Compound & Space group & Case & measured & Method & Result \\
\hline
Ga2AlPSb2 & Imm2 & on the lattice of Ga2AlAsSb2 & - & PBE & mean distance to the nearest neighbour 2.595 Å; mean distance from the P site to its 4 nearest neighbours 2.511 Å \\
RbCa4AsO3 & P-6m2 & +1.6% uniaxial strain along [0001] & - & PBE & energy relative to the unstrained cell 0.708 meV/atom; uniaxial stress, positive in tension 0.672 GPa \\
ordered Ga$_{0.75}$Al$_{0.25}$P & R3m & - & - & PBEsol & volume 20 Å³/atom \\
CuAu-ordered GaAlN2 & P-4m2 & -2% uniaxial strain along [001] & - & WC & calculated band gap 2.9 eV \\
Hf$_{2}$O$_{8}$SiZr & Pmm2 & - & - & PBE & hole mass (harmonic mean over directions) 1.485 m_e \\
C$_{5}$Si$_{3}$ & P$\bar{4}$3m & - & - & WC & volume 9 Å³/atom \\
magnesium zinc oxide Mg$_{2}$ZnO$_{3}$ & P3m1 & P3m1 order with 33% unlike pairs & - & r2SCAN & formation energy -2.5 eV/atom \\
lithium gallium sulfide & Pmn2$_{1}$ & - & LiGaS2 (Pna21): volume 19.90 Å³/atom (diffraction) & PBEsol & volume 20 Å³/atom \\